CsK₂Sb (cesium potassium antimonide) in Fm3̄m by r2SCAN meta-GGA -> volume per atom 40.4 Å^3/atom
B1 lead selenide by DFT-LDA -> volume per atom 27.7 Å^3/atom [experiment: volume = 28.67 Å³/atom (298 K, diffraction)]
CuAl2-type In₂Cu by DFT-LDA -> volume per atom 18.5 Å^3/atom
strontium cadmium arsenide (SrCd₂As₂) in P3̄m1 by DFT (PBEsol) -> volume per atom 25.1 Å^3/atom
NbHfCN in P3m1 by PW91 -> volume per atom 11.5 Å^3/atom
Zr2RuB in P63/mmc by DFT (PBEsol) -> volume per atom 16.0 Å^3/atom
wurtzite BP in P63mc by r2SCAN meta-GGA -> volume per atom 11.6 Å^3/atom [experiment: BP (F-43m): volume = 11.68 Å³/atom (diffraction)]
CaSi2 in I4/mmm by MACE-MPA-0 (machine-learned potential) -> volume per atom 24.0 Å^3/atom [experiment: CaSi2 (P-3m1): volume = 22.25 Å³/atom (diffraction)]
zirconium palladium silicide (ZrPd₂Si₂) in I4/mmm by PET-OMAD-S (machine-learned potential) -> volume per atom 15.5 Å^3/atom
cubic KTO by PET-MAD-S 1.6 (machine-learned potential) -> volume per atom 12.7 Å^3/atom [experiment: volume = 12.69 Å³/atom (298 K, diffraction)]
GaBP₂ in P3m1, (0001) in-plane biaxial strain of +1.2% by SCAN -> volume per atom 16.2 Å^3/atom
Hg (mercury) in P6/mmm by SevenNet-l3i5 (machine-learned potential) (remark: doubtful: it relaxed to a cell whose proportions differ from the given one's by over 8%) -> volume per atom 30.2 Å^3/atom [experiment: Hg (P21/c): volume = 45.13 Å³/atom (diffraction)]
Na2Li in I4/mcm by SevenNet-0 (machine-learned potential) -> volume per atom 32.7 Å^3/atom
B1 scandium arsenide by r2SCAN meta-GGA -> volume per atom 20.5 Å^3/atom [experiment: volume = 20.39 Å³/atom (diffraction)]
alpha-CsCl in Pm-3m by PET-OMAD-S (machine-learned potential) -> volume per atom 33.5 Å^3/atom [experiment: volume = 34.84 Å³/atom (diffraction)]
hexagonal diamond Si in P63/mmc by modified Tersoff (force field) -> volume per atom 20.0 Å^3/atom [experiment: Si (Fd-3m): volume = 20.02 Å³/atom (300 K, diffraction)]
beta-PbO2 in P42/mnm by PBE+D3 -> volume per atom 14.9 Å^3/atom [experiment: volume = 13.88 Å³/atom (diffraction)]
gamma-MoC in P-6m2, +0.75% uniaxial strain along [11-20] by PET-OMat-S (machine-learned potential) -> volume per atom 10.4 Å^3/atom
Ti2CS in P63/mmc, at 2.5 GPa by PET-OMat-S (machine-learned potential) -> volume per atom 12.3 Å^3/atom [experiment: Ti2CS (P63/mmc) at ambient pressure: volume = 12.49 Å³/atom (diffraction)]
Pt (platinum), uniaxial strain ∥ [110]: -1.6% by DFT (PBEsol) -> volume per atom 15.0 Å^3/atom [experiment: unstrained Pt (Fm-3m): volume = 15.08 Å³/atom (diffraction)]
cubic niobium monocarbide, (001) in-plane biaxial strain of +1% by MEAM (force field) -> volume per atom 12.0 Å^3/atom [experiment: unstrained NbC (Fm-3m): volume = 11.16 Å³/atom (diffraction)]
LiMgPdSb in F-43m by DFT (PBEsol) -> volume per atom 16.9 Å^3/atom
NiAs-type CuSn by DFT (PBE) -> volume per atom 19.9 Å^3/atom [experiment: volume = 19.33 Å³/atom (diffraction)]
calcium palladium germanide (CaPd₂Ge₂) in I4/mmm by MACE-MPA-0 (machine-learned potential) -> volume per atom 19.2 Å^3/atom
CaZn2As2 in P-3m1 by PET-MAD-S 1.6 (machine-learned potential) -> volume per atom 20.8 Å^3/atom [experiment: volume = 21.03 Å³/atom (diffraction)]
Ta2NbCN2 in P3m1 by r2SCAN meta-GGA -> volume per atom 11.0 Å^3/atom
CaBe2P2 in P-3m1 by DFT (PBEsol) -> volume per atom 15.6 Å^3/atom
YAg2Sn in Fm-3m by DFT (PBEsol) -> volume per atom 20.6 Å^3/atom
AlBP₂ in R3m by PET-OMAD-S (machine-learned potential) -> volume per atom 15.8 Å^3/atom
zinc-blende ZnS in F4̄3m by PET-MAD-S 1.6 (machine-learned potential) -> volume per atom 19.6 Å^3/atom [experiment: volume = 19.78 Å³/atom (diffraction)]
titanium platinum silicide (TiPtSi) in F4̄3m by LAK -> volume per atom 17.1 Å^3/atom
AlAs (aluminum arsenide) by r2SCAN meta-GGA -> volume per atom 22.9 Å^3/atom [experiment: volume = 22.67 Å³/atom (diffraction)]